DFT results

## Pt4GeSi3 in Pm, no. 6
DFT (PBE) results
volume per atom: 16 Å³ per atom

## Cs2AgTlCl6 in P4/mmm, no. 123
SevenNet-0 (machine-learned potential) results
formation energy per atom: -1.3 eV/atom

## PbCo2ZrO6 in P4/mmm, no. 123
DFT (PBEsol) results
ρ: 8.413 g cm⁻³
mean nearest-neighbor separation: 1.990 Å
lattice constant a: 3.645 Å
unit-cell parameter c: 7.612 Å
average distance from the Pb site to its 20 nearest neighbors: 2.969 Å

## cubic SrF2 in Fm-3m, -2.25% biaxial strain in the (001) plane
PBE0 results
calculated lowest direct band-gap energy E_dir: 9.979 eV

## Zn4InCrO7 in P6_3/mmc, no. 194
DFT (r2SCAN) results
calculated gap between occupied and unoccupied bands at the sampled k-points (may overestimate the band gap, reported as 0 below 0.1 eV): 0.00 eV

## rhombohedral BaTiO3
GW (G0W0 from PBE) results
calculated E_gap: 4.3 eV
lab value: BaTiO3 (P4mm): band gap 3.1 eV (bulk)

## PtCu3Sn4 in P2/m, no. 10, -1% biaxial strain parallel to (010)
DFT (PBE) results
longest Sn–neighbour distance in the first coordination sphere: 2.777 Å
perpendicular strain ε⊥ along the (010) normal: 1.223 %

## CuAu-I-type Ga2SbAs
PBE0 results
calculated lowest direct band-gap energy E_dir: 1.307 eV
lab value: GaAs0.5Sb0.5 (alloy, F-43m): band gap 0.81 eV

## NaMgHI2 in P2/m, no. 10
PBE+D3(BJ) results
calculated lowest direct band-gap energy E_dir: 2.961 eV

## CaLa2Cu2O6 in I4/mmm, no. 139
DFT (PBE) results
volume per atom: 13 Å³ per atom

## TiVCN in P4/mmm, on the lattice of TiNbCN
WC results
density of states within about 0.2 eV of the Fermi energy: 0.621 states/eV per atom
average band velocity magnitude at EF: 4.164 10⁵ m/s

## B2 TiCu, starting from the P4/mmm structure
DFT (PBE) results
ρ: 6.360 g cm⁻³
mean nearest-neighbor separation: 2.663 Å
lattice constant a: 3.075 Å
minimum distance from Cu to any other atom: 2.663 Å
lab value: TiCu (amorphous): density 6.25 g/cm³

## Ni3Ag3Sn2 in Pm, no. 6
PET-OMat-S (machine-learned potential) results
remark: without LO-TO splitting
highest Γ-point phonon frequency: 215 cm^-1

## Pb2CdSe3 in P-3m1
DFT (PBE) results
B0: 51 GPa

## Y2ScAlO6 in P4/mmm, no. 123
MACE-MPA-0 (machine-learned potential) results
remark: without LO-TO splitting
highest Γ-point phonon frequency: 807 cm^-1

## D022 NbPd3 in I4/mmm, no. 139, -1.6% biaxial strain parallel to (100)
DFT (r2SCAN) results
volume per atom: 15 Å³ per atom
lab value: unstrained NbPd3 (I4/mmm): volume 15.01 Å³/atom (diffraction)

## LiBiO3 in R-3c
DFT (r2SCAN) results
remark: doubtful: it includes the strain energy of another functional's geometry
formation energy per atom: -1.3 eV/atom

## Zr2TaNb2N5 in R3m, no. 160, -2.25% biaxial strain parallel to (0001)
DFT (PBEsol) results
density of states within about 0.2 eV of the Fermi energy: 0.412 states/eV per atom
energy relative to the unstrained structure: 14.71 meV per atom
mean biaxial stress (tension positive): -9.354 GPa

## Pb3ZrTi2O9 in Pmm2, no. 25
DFT (LDA) results
remark: doubtful
directional harmonic mean hole mass ⟨1/mh*⟩⁻¹: 0.481 m0

## SnSSe, freestanding sheet
DFT (PBE) results
formation energy per atom: -0.3 eV/atom

## Zn3TlPAs2 in P-6m2, no. 187, +0.5% biaxial strain parallel to (0001)
PET-OMat-S (machine-learned potential) results
energy relative to the unstrained structure: 0.274 meV per atom
mean biaxial stress (tension positive): 0.409 GPa

## SnGeO2 in Cmc21, at 4 GPa
rev-vdW-DF2 results
calculated lowest direct band-gap energy E_dir: 1.875 eV

## Ca2H3NO6 in P-62m, no. 189
MACE-MPA-0 (machine-learned potential) results
remark: without LO-TO splitting
highest Γ-point phonon frequency: 3717 cm^-1

## WCrO6, sheet, on the lattice of WMoO6
DFT (PBEsol) results
remark: doubtful
VBM depth below vacuum: 8.9 eV

## MoTe2, freestanding sheet, +1.2% equibiaxial in-plane strain
DFT (r2SCAN) results
calculated lowest direct band-gap energy E_dir: 1.028 eV

## La3ScO6 in R3
MACE-MPA-0 (machine-learned potential) results
C44: 32.96 GPa
isotropic Poisson ratio (VRH): 0.300
polycrystalline longitudinal sound velocity: 5.423 km s⁻¹
transverse sound velocity vt of the polycrystalline aggregate: 2.898 km s⁻¹
Debye temperature from elastic wave velocities: 368.9 K

## CdSiSeTe2 in R3m, no. 160
r2SCAN+rVV10 results
remark: doubtful: it includes the strain energy of another functional's geometry
formation energy per atom: -0.1 eV/atom

## Fe2Co2Pt in I4mm, no. 107
MACE-MPA-0 (machine-learned potential) results
remark: doubtful: it relaxed to a cell whose proportions differ from the given one's by over 8%
wavenumber of the lowest-lying optical phonon at the Brillouin zone centre (negative if imaginary): 105.0 cm^-1

## CrHf4NbN6 in P-3m1, -1.2% uniaxial strain along [0001]
r2SCAN+rVV10 results
magnetization M: 0.1 μ_B/atom

## Cd3Zn2S5 in R3m, no. 160, uniaxial strain ∥ [11-20]: +1%
Stillinger-Weber (force field) results
energy relative to the unstrained structure: 0.727 meV per atom
uniaxial stress (+ tensile, − compressive): 1.063 GPa

## HfZrS4 in P2/m, -1% biaxial strain in the (100) plane
r2SCAN+rVV10 results
remark: doubtful
electron effective mass m*: 0.53 m0

## SrGa2H2 in P-3m1, no. 164
DFT (r2SCAN) results
ρ: 4.849 g cm⁻³
lattice constant a: 4.378 Å
unit-cell parameter c: 4.726 Å
average distance from the Sr site to its 6 nearest neighbors: 2.580 Å
lab value: a = 4.393, c = 4.699 Å (diffraction)